Calculated properties

[r2SCAN meta-GGA] NaAlSbH [P6_3mc] (remark: without LO-TO splitting): highest phonon wavenumber at q = 0 (without LO–TO splitting) = 1680 cm-1
[MACE-MPA-0+D3(BJ) (machine-learned potential)] CsLiSnCl6 [P312]: elastic modulus C44 = 6.92 GPa, Poisson's ratio (Voigt–Reuss–Hill average) = 0.306, longitudinal sound velocity vl (polycrystalline) = 2.904 km s⁻¹, shear sound speed (polycrystalline) = 1.535 km s⁻¹, Debye characteristic temperature from elastic data = 161.1 K
[HSE06 hybrid DFT] Ag2Pd3Sn2 [R3m]: density of states within about 0.2 eV of the Fermi energy = 0.258 states/eV per atom
[r²SCAN+SOC] Be2Zn3CdSe3STe2 [P1]: energy relative to the composition-weighted average of Be2Zn3CdSe4Te2 and Be2Zn3CdS4Te2 in their P1 forms = 2.019 meV atom⁻¹
[DFT (PBEsol)] zinc monoarsenide (ZnAs) [Pbca] (remark: without LO-TO splitting): highest phonon wavenumber at q = 0 (without LO–TO splitting) = 252 cm-1
[EAM (force field)] MgPd5 [Cmmm]: V/N = 16 Å3/atom
[r2SCAN meta-GGA] zirconium(IV) sulfide (ZrS2) [I4/m] (remark: without LO-TO splitting): highest phonon wavenumber at q = 0 (without LO–TO splitting) = 396 cm-1 [measured: ZrS2 (1T trigonal (phase I), P-3m1): highest zone-centre phonon = 332.7 cm⁻¹ (powder, Raman scattering)]
[HSE06 hybrid DFT] Cu3Al5 [P2/m]: density of states within about 0.2 eV of the Fermi energy = 0.269 states/eV per atom
[PBEsol+SOC] SnMoO4 [I4_1md] (remark: not the ground state): density of states within about 0.4 eV of the Fermi energy = 0.263 states/eV per atom, maximum atom-resolved spin moment = 1.629 μB, maximum on-site orbital magnetic moment (absolute value) = 0.062 μB
[DFT (PBEsol)] Al5P2As2Sb [R3m] (remark: without LO-TO splitting): highest phonon wavenumber at q = 0 (without LO–TO splitting) = 444 cm-1
[r2SCAN meta-GGA] TaTi2SiC4 [P3m1], at 4.5 GPa: lowest optical phonon frequency at Γ (imaginary shown as negative) = 92.33 cm-1
[r2SCAN meta-GGA] HfTiRuPtSb2 [Cc], +2.4% uniaxial strain along [010], other dimensions held: ⟨dNN⟩ = 2.670 angstrom, minimum distance from Ti to its nearest neighbors = 2.634 angstrom, largest Ti–ligand distance in the first coordination shell = 3.262 angstrom
[DFT (PBEsol)] Rb2MgCl2Br2 [I4/mmm]: incompressibility = 21 GPa
[r2SCAN meta-GGA] K4AuI2Cl [P2/m] (remark: without LO-TO splitting): highest phonon wavenumber at q = 0 (without LO–TO splitting) = 141 cm-1
[r2SCAN meta-GGA] Li3TaSe4 [P-43m] (remark: doubtful): effective mass of electrons = 1.64 m0
[AM05] Bi3Sb3WO12 [R3]: computed Eg = 2.0 eV